DFT results

Q: What does HSE give for MgGa2Te4 [I-4]?
A: The calculated E_g^dir is 2.42 eV.

Task: estimate the r²SCAN result for ZnAl₂GeN₄ [Pmn2₁, orthorhombic].
Answer: calculated E_g^dir 3.54 eV

Q: What does r2SCANh give for calcium magnesium cadmium sulfide (CaMg₈Cd₃S₁₂) [P1, triclinic]?
A: The calculated E_g^dir is 3.81 eV, the calculated band gap in the presence of spin-orbit coupling is 3.80 eV, the calculated density is 2.77 g/cc and the energy relative to competing phases is 56 meV/atom.

Q: What does HSE give for Be2GeSiN4 [Pc]?
A: The calculated E_g^dir is 6.17 eV, the calculated band gap in the presence of spin-orbit coupling is 6.10 eV, the calculated density is 4.17 g/cc and the energy relative to competing phases is 3 meV/atom.

Task: estimate the HSE result for Ag2CdSiTe3S [Cm].
Answer: calculated E_g^dir 1.27 eV and calculated band gap in the presence of spin-orbit coupling 1.14 eV

Task: estimate the HSE result for copper beryllium tin telluride (Cu₂BeSnTe₄) [I4̄, tetragonal].
Answer: calculated E_g^dir 0.96 eV and calculated band gap in the presence of spin-orbit coupling 0.51 eV

Q: What does HSE give for C3A (Ca₃Al₂O₆) [R3̄, rhombohedral]?
A: The calculated E_g^dir is 5.23 eV.

Task: estimate the HSE result for InWO4 [Cmmm].
Answer: calculated E_g^dir 2.12 eV, calculated density 8.35 g/cc and energy relative to competing phases 66 meV/atom

Q: What does HSE give for α′-digallium trisulfide [Cc, monoclinic]?
A: The calculated E_g^dir is 3.08 eV.
Measurements on it find a band gap of 3.2 eV.

Q: What does HSE give for zirconium titanium oxide (ZrTi₂O₆) [Pbcn, orthorhombic]?
A: The calculated E_g^dir is 4.87 eV.

Task: estimate the HSE result for CaAl₂Se₂S₂ [Cccm, orthorhombic].
Answer: calculated E_g^dir 4.48 eV and calculated band gap in the presence of spin-orbit coupling 4.29 eV

Task: estimate the HSE result for La3FeO6 [Cmc21].
Answer: calculated E_g^dir 4.73 eV

Q: What does HSE give for Sr₈Sb₄OF₂ [I4/mmm, tetragonal]?
A: The calculated E_g^dir is 1.54 eV.

Task: estimate the HSE result for strontium zirconium oxide (Sr₂ZrO₄) [Pbam, orthorhombic].
Answer: calculated E_g^dir 5.11 eV and calculated band gap in the presence of spin-orbit coupling 5.11 eV

Q: What does HSE06+D3 give for Li2InAlTe4 [I-4]?
A: The calculated E_g^dir is 2.88 eV, the calculated band gap in the presence of spin-orbit coupling is 2.28 eV, the calculated density is 4.71 g/cc and the energy relative to competing phases is -1 meV/atom.

Task: estimate the HSE result for AgSbTeO₆ [Imma, orthorhombic].
Answer: calculated E_g^dir 1.78 eV and calculated band gap in the presence of spin-orbit coupling 1.65 eV

Task: estimate the HSEsol result for LN-type zinc metatitanate.
Answer: calculated E_g^dir 4.64 eV, calculated density 5.38 g/cc and energy relative to competing phases 40 meV/atom
Experiment gives ZnTiO3 (R-3) a band gap of 3.1 eV and a density of 5.16 g/cm³.

Q: What does HSE give for CaLaGa₃OS₆ [Cmm2, orthorhombic]?
A: The calculated E_g^dir is 3.73 eV and the calculated band gap in the presence of spin-orbit coupling is 3.63 eV.

Q: What does HSE give for lithium gadolinium telluride (LiGdTe₂) [R3̄m, rhombohedral]?
A: The calculated E_g^dir is 2.48 eV and the calculated band gap in the presence of spin-orbit coupling is 1.07 eV.

Q: What does HSE give for magnesium zinc oxide (Mg₂ZnO₃) [Immm, orthorhombic]?
A: The calculated E_g^dir is 5.44 eV.

Q: What does HSE give for CdIn₄Sb₄Se [Cm, monoclinic]?
A: The calculated E_g^dir is 0.45 eV and the calculated band gap in the presence of spin-orbit coupling is 0.25 eV.

Task: estimate the HSE result for zinc hafnium oxide (Zn₂HfO₄) [P4₁22, tetragonal].
Answer: calculated E_g^dir 4.59 eV, calculated band gap in the presence of spin-orbit coupling 4.59 eV, calculated density 7.50 g/cc and energy relative to competing phases 74 meV/atom

Task: estimate the HSE result for lithium cadmium oxide (Li₂Cd₂O₃) [R3̄m, rhombohedral].
Answer: calculated E_g^dir 2.45 eV

Task: estimate the HSE result for PtGeTe [P2₁3, cubic].
Answer: calculated E_g^dir 0.87 eV and calculated band gap in the presence of spin-orbit coupling 0.51 eV

Q: What does HSE give for Mg2VO3 [P-3m1]?
A: The calculated E_g^dir is 3.41 eV, the calculated density is 4.31 g/cc and the energy relative to competing phases is -5 meV/atom.

Q: What does r2SCANh give for DyFeO3 [Pnma] (remark: 4f levels left out)?
A: The calculated E_g^dir is 3.06 eV and the calculated band gap in the presence of spin-orbit coupling is 3.05 eV.
Experimentally, DyFeO3 (Pnma) has a band gap of 2.1 eV (nanostructure).

Task: estimate the r2SCAN+rVV10 result for ScAsTe₃ [P2₁/m, monoclinic].
Answer: calculated E_g^dir 0.76 eV

Q: What does HSE give for alpha-gallium sesquioxide [R3̄c, rhombohedral]?
A: The calculated E_g^dir is 4.89 eV, the calculated density is 6.47 g/cc and the energy relative to competing phases is 29 meV/atom.
When it is measured, the smallest direct gap is 5.3 eV (α (corundum)) and the density is 6.44 g/cm³ (corundum, calculated from unit cell).

Task: estimate the HSE result for sulvanite-type Cu3NbS4 [P-43m].
Answer: calculated E_g^dir 3.16 eV, calculated band gap in the presence of spin-orbit coupling 2.65 eV, calculated density 3.97 g/cc and energy relative to competing phases -96 meV/atom

Q: What does HSE give for Cs2NiAs2 [Cmcm]?
A: The calculated E_g^dir is 1.76 eV and the calculated band gap in the presence of spin-orbit coupling is 1.52 eV.

Task: estimate the HSE result for copper niobium sulfide (CuNbS₂) [P6₃/mmc, hexagonal].
Answer: calculated E_g^dir 1.38 eV and calculated band gap in the presence of spin-orbit coupling 0.43 eV

Task: estimate the r²SCAN result for lanthanum zinc oxide (La₂Zn₂O₅) [Pnma, orthorhombic].
Answer: calculated E_g^dir 2.27 eV